With r²SCAN, we obtain for ordered Ta₀.₂₅Nb₀.₇₅Ni₂ (space group No. 156) ((101̄0)-plane biaxial strain: -0.5%) a volume of 12.6 Å³ per atom. With PBEsol, we obtain for NiPtTe10 (space group C2/m) (-1% biaxial strain in the (001) plane) a volume of 27.3 Å³ per atom. With PBEsol, we obtain for Be₂Hg₂ZnTe₅ (space group No. 119) a volume of 27.9 Å³ per atom. Calculations on HfTiZr₄Si₄ (space group No. 83) with PBEsol yield a volume of 17.6 Å³ per atom. Calculations on ordered W₀.₅Mo₀.₅N (space group No. 187) with TM yield a volume of 10.2 Å³ per atom. With PBEsol, we obtain for Ti₂AlN (space group No. 194) (-1.6% uniaxial deformation along [0001]) a volume of 12.8 Å³ per atom. Calculations on HfZr2Pt4As4 (space group Pm) with PBEsol yield a volume of 17.8 Å³ per atom. With PBEsol, we obtain for vanadium arsenide (space group No. 109) a volume of 14.7 Å³ per atom. Experiment gives unstrained AgAlS2 (I-42d) a volume of 20.80 Å³/atom (diffraction). Calculations on chalcopyrite silver aluminium sulfide ((100)-plane biaxial strain: -2%) with PBEsol+D3 yield a volume of 20.2 Å³ per atom. Calculations on MgVF6 (space group Cm) with HSE06 yield a volume of 14.0 Å³ per atom. When H3PO4 (P212121) at ambient pressure is measured, the volume is 8.41 Å³/atom (295 K, diffraction). With r²SCAN+D3(BJ), we obtain for phosphoric acid (space group No. 8) (2 GPa) a volume of 8.1 Å³ per atom. With LDA, we obtain for ZrAu2Al (space group P63/mmc) (-2.4% biaxial strain in the (0001) plane) a volume of 17.4 Å³ per atom. Calculations on ordered Ga₀.₅Al₀.₅S (space group No. 187) with SCAN+rVV10 yield a volume of 21.6 Å³ per atom. Measurements on AgZn (Pm-3m) find a volume of 15.72 Å³/atom (diffraction). Calculations on β′-AgZn (space group No. 221) with AM05 yield a volume of 15.2 Å³ per atom. Experiment gives CaPb3 (Pm-3m) a volume of 29.25 Å³/atom (diffraction). Calculations on CaPb₃ (space group No. 221) with PBEsol yield a volume of 28.7 Å³ per atom. Calculations on ordered Si₀.₁₂₅Ge₀.₈₇₅ (space group No. 115) (4.5 GPa) with PBEsol yield a volume of 21.4 Å³ per atom. Calculations on HgSnBi₂ (space group No. 225) (1.5 GPa) with PBEsol yield a volume of 27.0 Å³ per atom. Calculations on Pb₂BiTaO₆ (space group No. 123) (8 GPa) with r²SCAN yield a volume of 14.4 Å³ per atom. Calculations on Mn₃Fe₂Pd (space group No. 156) with PET-OMat-S (machine-learned potential) (remark: not the ground state) yield a volume of 11.7 Å³ per atom. With PBEsol, we obtain for Ru₅Co₂Ni₅ (space group No. 12) a volume of 11.6 Å³ per atom. Experiment gives Zn2GeO4 (R-3) at ambient pressure a volume of 13.41 Å³/atom (diffraction). Calculations on zinc germanate (space group No. 122) (2.5 GPa) with HSE06 yield a volume of 12.0 Å³ per atom. With SevenNet-0 (machine-learned potential), we obtain for CoMn₃ (space group No. 129) a volume of 10.8 Å³ per atom. Calculations on In₅AlP₄Sb₂ (space group No. 8) with r²SCAN yield a volume of 27.8 Å³ per atom. Calculations on ordered PbSe₀.₈Te₀.₂ (space group No. 164) with PET-OMat-S (machine-learned potential) yield a volume of 38.2 Å³ per atom.